zinc-blende ZnS, (110) surface plane, d_slab = 3.8 Å; HSE06@PBE; calculated direct gap E_g,dir: 3.942 eV [experiment: bulk ZnS (β, F-43m): band gap = 3.54 eV (300 K)]
InGaTe2 (P63mc), freestanding sheet, N = 3 layers; r2SCAN+D3(BJ); calculated direct gap E_g,dir: 1.059 eV
BiSi2NbO8 (I-4m2); PBE0@PBE; calculated direct gap E_g,dir: 3.252 eV
MgCd2S2Se (P3m1), (11-20) surface plane, d_slab = 6.3 Å; HSE06@PBE; calculated direct gap E_g,dir: 2.905 eV
InTe (C2/m); PBE+D3(BJ) (remark: doubtful: the gap is so narrow that the bands may be crossed or inverted); calculated direct gap E_g,dir: 0.215 eV [experiment: InTe (tetragonal TlSe-type, I4/mcm): band gap = 0.4 eV (77 K, scanning tunnelling spectroscopy)]
Mg3ICl5 (P31m), freestanding sheet, 1-layer; rev-vdW-DF2; calculated direct gap E_g,dir: 4.849 eV
MoSeTe (P-3m1); HSE06@PBE; calculated direct gap E_g,dir: 1.769 eV
Sr2HfZrO6 (I4/m), (100) surface, 8.6 Å film; HSE06@PBE; calculated direct gap E_g,dir: 5.289 eV
In5As4Sb (I-4m2), (100) surface, 4.4 Å film; r2SCAN; calculated direct gap E_g,dir: 1.410 eV
wurtzite LiCl; PBEsol; calculated direct gap E_g,dir: 5.718 eV [experiment: LiCl (Fm-3m): band gap = 9.4 eV]
Hf2PtNiGe2 (R3m), (11-20) surface plane, d_slab = 4.2 Å; PBEsol; calculated direct gap E_g,dir: 0.282 eV
rhombohedral Bi2Se3 (R-3m), freestanding sheet, N = 2 layers; PBEsol+D3; calculated direct gap E_g,dir: 0.461 eV [experiment: Bi2Se3 (tetradymite-type layered, R-3m): optical gap = 0.58 eV (few layers, film, 4 layers, optical absorption)]
cubic BAs (F-43m), (110) surface, 15.3 Å film; PBE+D3(BJ); calculated direct gap E_g,dir: 1.450 eV [experiment: bulk BAs (F-43m): smallest direct gap = 4.12 eV (298 K, ellipsometry)]
Li2GaAlO4 (C2/m); PBE; calculated direct gap E_g,dir: 4.753 eV
MoSSe (P3m1), freestanding sheet, N = 2 layers; HSE06; calculated direct gap E_g,dir: 2.213 eV
MgCd3S2Te2 (R3m), (11-20) surface plane, d_slab = 4.3 Å; PBE; calculated direct gap E_g,dir: 2.535 eV
InGaS2 (R3m), freestanding sheet, N = 2 layers; HSE06@PBE; calculated direct gap E_g,dir: 2.304 eV
CuPt-ordered InGaAs2 (R3m), (11-20) surface, 4.2 Å film; r2SCAN; calculated direct gap E_g,dir: 2.022 eV [experiment: bulk Ga0.5In0.5As (alloy, F-43m): band gap = 0.81 eV]
CaMoO4 (I41/a); HSE06@PBE; calculated direct gap E_g,dir: 5.245 eV [experiment: band gap = 4.76 eV (single crystal, optical absorption edge)]
MgCdCl2Br2 (Cm); HSE06; calculated direct gap E_g,dir: 4.831 eV
MgZnO2 (R3m), (11-20) surface plane, d_slab = 8.1 Å; PBE+D3(BJ); calculated direct gap E_g,dir: 2.192 eV [experiment: MgZnO2 (alloy, P63mc): band gap = 4.5 eV (film)]
wurtzite CdSe (P63mc), (10-10) surface plane, d_slab = 11.4 Å; HSE06; calculated direct gap E_g,dir: 2.032 eV [experiment: bulk CdSe (hexagonal, P63mc): band gap = 1.8 eV]
SnGe5 (C2/m), (001) surface plane, 10.7 Å slab, dangling bonds saturated with H; HSEsol; calculated direct gap E_g,dir: 1.185 eV
CdZnSSe (R3m), (11-20) surface plane, d_slab = 8.1 Å; HSE06; calculated direct gap E_g,dir: 2.855 eV [experiment: Cd0.5Zn0.5S0.5Se0.5 (wurtzite, P63mc): band gap = 2.43 eV (film, 300 K, optical transmission)]
SnBeS2 (Cm), freestanding sheet, N = 3 layers; r2SCAN+D3(BJ); calculated direct gap E_g,dir: 2.628 eV
InI (Cmcm); r2SCAN+rVV10; calculated direct gap E_g,dir: 1.475 eV
zinc-blende InP (F-43m), (110) surface plane, d_slab = 8.3 Å; HSE06@PBE; calculated direct gap E_g,dir: 1.935 eV [experiment: bulk InP (cubic, F-43m): band gap = 1.34 eV (293 K)]
α-cristobalite GeO2 (P41212), (001) surface plane, d_slab = 7.3 Å; HSE06@PBE; calculated direct gap E_g,dir: 3.898 eV [experiment: bulk GeO2 (rutile, P42/mnm): band gap = 4.68 eV]
zinc-blende SiGe (F-43m), (110) surface plane, 9.8 Å slab, dangling bonds saturated with H; AM05; calculated direct gap E_g,dir: 0.989 eV
SnSSe (P21/m), freestanding sheet, 1-layer; r2SCAN+D3(BJ); calculated direct gap E_g,dir: 1.465 eV
MgBe2As2 (P-3m1), (11-20) surface plane, d_slab = 15.1 Å; LDA; calculated direct gap E_g,dir: 0.576 eV
Ga5AlP6 (Cm), (010) surface plane, d_slab = 5.8 Å; HSE06@PBE; calculated direct gap E_g,dir: 1.124 eV